We ran r²SCAN+rVV10 on Cu3Br2Cl (space group Imm2) and found that its volume is 21.0 Å³ per atom.
In experiments on CuFeO2 (R-3m), the volume is 11.41 Å³/atom (diffraction). We ran r²SCAN+U on delafossite CuFeO2 (space group R-3m) and found that its volume is 11.4 Å³ per atom.
We ran DFT-r2SCAN on NaAlTi₂O₆ (space group #148) and found that its volume is 10.6 Å³ per atom.
In the lab, YPt3 (Pm-3m) shows a volume of 16.93 Å³/atom (diffraction). We ran DFT-PBE on L12 YPt₃ (space group #221) and found that its volume is 17.5 Å³ per atom.
We ran DFT-r2SCAN on ZnIn₂Al₂O₇ (space group #160) and found that its volume is 11.1 Å³ per atom.
When SrAl₆ (space group #136) is calculated with DFT-PBEsol, the volume is 20.0 Å³ per atom.
We ran r²SCAN+rVV10 on K2SiS3 (space group C2/m) and found that its volume is 26.5 Å³ per atom.
We ran DFT (LDA) on PrCoGa₃ (space group #107) and found that its volume is 17.4 Å³ per atom.
We ran DFT-r2SCAN on ScNiGa₄H (space group #63) (treated as non-magnetic) and found that its volume is 14.2 Å³ per atom.
Experimentally, SnS (Pnma) has a volume of 24.19 Å³/atom (diffraction). When orthorhombic SnS (space group #62) is calculated with r²SCAN+rVV10, the volume is 24.6 Å³ per atom.
In experiments on RbNbO3 (P-1), the volume is 17.24 Å³/atom (diffraction). We ran r²SCAN+rVV10 on RbNbO₃ (space group #99) and found that its volume is 13.6 Å³ per atom.
We ran r²SCAN+rVV10 on PbVO₃Cl (space group #12) and found that its volume is 16.2 Å³ per atom.
When SrSnS₂ (space group #14) is calculated with r²SCAN+rVV10, the volume is 26.0 Å³ per atom.
We ran DFT-r2SCAN on LaAgO₂ (space group #166) and found that its volume is 19.4 Å³ per atom.
Measurements on NaCuO2 (C2/m) find a volume of 11.45 Å³/atom (diffraction). When NaCuO2 (space group C2/m) is calculated with DFT-PBEsol, the volume is 11.6 Å³ per atom.
When Rb₂Cu₇Te₂S₄ (space group #35) is calculated with DFT-r2SCAN, the volume is 20.5 Å³ per atom.
Measurements on In2O3 (R-3c) find a volume of 12.61 Å³/atom (diffraction). We ran DFT-r2SCAN on rh-In₂O₃ and found that its volume is 12.8 Å³ per atom.
We ran DFT-r2SCAN on SrZnCl₄ (space group #88) and found that its volume is 25.4 Å³ per atom.
When Y2BiO4I (space group P4/mmm) is calculated with DFT-r2SCAN, the volume is 18.9 Å³ per atom.
We ran r²SCAN+rVV10 on PbSiO₄ (space group #141) and found that its volume is 11.5 Å³ per atom.
When LuRhPo (space group #216) is calculated with r²SCAN+rVV10, the volume is 23.1 Å³ per atom.
When Li3PO4 (Pmn21) is measured, the volume is 9.72 Å³/atom (diffraction). We ran r²SCAN+rVV10 on β-Li₃PO₄ and found that its volume is 9.5 Å³ per atom.
When Sb₂Te₅O₁₆F₈ (space group #14) is calculated with HSE06+D3, the volume is 12.1 Å³ per atom.
When RbTl(BF₄)₂ (space group #166) is calculated with DFT-r2SCAN, the volume is 15.6 Å³ per atom.
In the lab, GdCu5 (P6/mmm) shows a volume of 15.02 Å³/atom (diffraction). We ran DFT-r2SCAN on GdCu₅ (space group #191) and found that its volume is 14.7 Å³ per atom.
We ran r²SCAN+rVV10 on MgAl₂Se₄ (space group #82) and found that its volume is 25.1 Å³ per atom.
When Th₂Ni (space group #140) is calculated with DFT-PBE, the volume is 24.7 Å³ per atom.
When Li₂GeTeO₆ (space group #146) is calculated with DFT-r2SCAN, the volume is 10.4 Å³ per atom.
When CaC2-type LuC₂ is calculated with DFT-PBE, the volume is 12.8 Å³ per atom.
When Zn3MoN4 (Pmn21) is measured, the volume is 12.33 Å³/atom (295 K, diffraction). When Zn₃MoN₄ (space group #31) is calculated with DFT-r2SCAN, the volume is 12.1 Å³ per atom.
We ran r²SCAN+rVV10 on Mo3Se2Br2 (space group P-1) and found that its volume is 22.6 Å³ per atom.
When Mg₃Ga₂AlB₆ (space group #156) is calculated with DFT-r2SCAN, the volume is 11.3 Å³ per atom.